First-principles data

HgCd$_2$Mg$_2$Te$_5$ (R3m), pressurized to 1.5 GPa | DFT-PBEsol (remark: without LO-TO splitting) | top optical phonon 280 cm⁻¹
SnGa$_2$Si$_3$O$_{11}$ (P1) | SevenNet-l3i5+D3(BJ) (machine-learned potential) | volume 13.9 Å³ per atom
AlGa$_3$BAs$_5$ (Imm2) | TASK | calculated band gap 1.17 eV
Zn$_3$AuCa (I4mm) | DFT-PBEsol | volume 18.8 Å³ per atom
NiPtCoMn (Pmmm), (001)-plane biaxial strain: +1.5% | MVS | net moment 1.72 μB per atom
gamma-Sr$_2$GeSe$_4$, ε$_{biax}$ = -2.25% in the (001) plane, all other strains zero | r2SCANh | calculated band gap 2.65 eV [experiment: unstrained Sr2GeSe4 (Ama2): band gap 2.0 eV (optical)]
Y2GaAl (Fm-3m) | DFT-PBEsol | density of states within about 0.2 eV of the Fermi level 0.398 states/eV per atom | mean Fermi velocity 4.631 10⁵ m/s | shear modulus (Hill average) 35.88 GPa | Young's modulus (Hill average) 91.83 GPa | elastic constant C11 89.53 GPa | elastic constant C12 59.47 GPa
GeSn$_4$C (Cm) | v2-sregTM | calculated band gap 0.00 eV
AgTeO (P1), (001)-plane biaxial strain: -2% | DFT-r2SCAN | volume 20.2 Å³ per atom
Pt$_2$PbSrBa$_2$O$_6$ (Cm), (010)-plane biaxial strain: +1.6% | SevenNet-l3i5 (machine-learned potential) (remark: without LO-TO splitting) | top optical phonon 572 cm⁻¹
Cs<sub>2</sub>ZnGeTe<sub>4</sub> (I-42m, No. 121) | r2SCAN+SOC | energy of formation -0.74 eV per atom
ScLuN$_2$ (C2/m) | DFT-PBEsol | bulk modulus 196 GPa
Ru$_4$FeMnV$_2$ (I4/mmm) | DFT-PBEsol | net moment 0.82 μB per atom
AlLaSe$_2$ (Pmn2$_1$) | DFT-PBEsol | mean electron mass 0.68 electron masses
AlRuNb$_4$C$_2$ (P$\bar{6}$m2) | DFT-r2SCAN | calculated band gap 0.00 eV
TaNa$_3$O$_4$ (C2/m) | DFT-PBEsol | mean electronic relative permittivity 3.584 | long-wavelength refractive index (mean over directions) 1.893
Al$_2$InNAs$_2$ (P3m1) | PET-OMAD-S (machine-learned potential) | volume 20.1 Å³ per atom
RhPt3 (I4/mmm) | DFT (LDA) | calculated band gap 0.00 eV
zincblende CdS (F$\bar{4}$3m) | DFT-HSE06 | volume 25.5 Å³ per atom [experiment: volume 24.81 Å³/atom (diffraction)]
Ga$_3$In$_2$BP$_6$ (Pmm2), keeping the In$_2$Ga$_3$BAs$_6$ lattice | BEEF-vdW | calculated band gap 0.46 eV
MnFe3Ag2Al6 (I4mm) | PET-OMat-S (machine-learned potential) | bulk modulus 118 GPa
AuYSr$_2$O$_6$ (Fm$\bar{3}$m) | MACE-MPA-0 (machine-learned potential) | volume 14.5 Å³ per atom
TlAgGeBr$_6$ (P312) | SevenNet-l3i5 (machine-learned potential) | elastic constant C44 4.87 GPa | Poisson's ratio (Hill average) 0.392 | longitudinal speed of sound in a polycrystal 1.950 km/s | transverse speed of sound in a polycrystal 0.823 km/s | elastic Debye temperature 85.17 K
gamma-GaSe (R3m), -1% uniaxial strain along [1-100] | DFT (LDA) | lowest optical phonon at the zone centre (negative if imaginary) 56.38 cm⁻¹